Computed values

crystal  symmetry  functional  remark  result  experiment
Cs2CrSnCl6  I4/mmm  r²SCAN+rVV10  the magnetic order is undecided  net magnetic moment μ 0.40 μB per atom  -
CaCuAs  P63/mmc, hexagonal  r²SCAN+rVV10  -  ΔEf -0.93 eV/atom  -
Tl3SbO3  P63mc  r²SCAN+rVV10  -  net magnetic moment μ 0.00 μB per atom  -
MnThF6  Cmmm  DFT-r2SCAN  -  net magnetic moment μ 0.00 μB per atom  -
RbMnO2  C2/m, monoclinic  r²SCAN+U+rVV10  -  ΔEf -1.85 eV/atom  -
AgBiP2S6  P-31c, trigonal  DFT-HSE06  -  computed band gap 2.33 eV  AgBiP2S6 (P-1): band gap = 1.7 eV (powder, 295 K, diffuse reflectance)
NaCo2F6  C2, monoclinic  r²SCAN+U  the magnetic order is undecided  maximum magnetic moment on an individual atom 3.14 μB; μ_0M_s 0.00 T; magnetic energy difference ΔE = E_other − EFM (lowest-energy other order) -20 meV per magnetic atom  -
LiCo2TeO6  Fdd2  r²SCAN+U  the magnetic order is undecided  net magnetic moment μ 0.30 μB per atom  -
NaLaS2  P63/mmc  r²SCAN+rVV10  -  net magnetic moment μ 0.00 μB per atom  -
Zr5Sb3S  P63/mcm, hexagonal  DFT-r2SCAN  -  net magnetic moment μ 0.00 μB per atom  -
Gd4Ga2O  I4/mmm, tetragonal  DFT-r2SCAN  -  B0 73 GPa  -
CoSeS  P213  DFT-PBE  -  net magnetic moment μ 0.31 μB per atom  -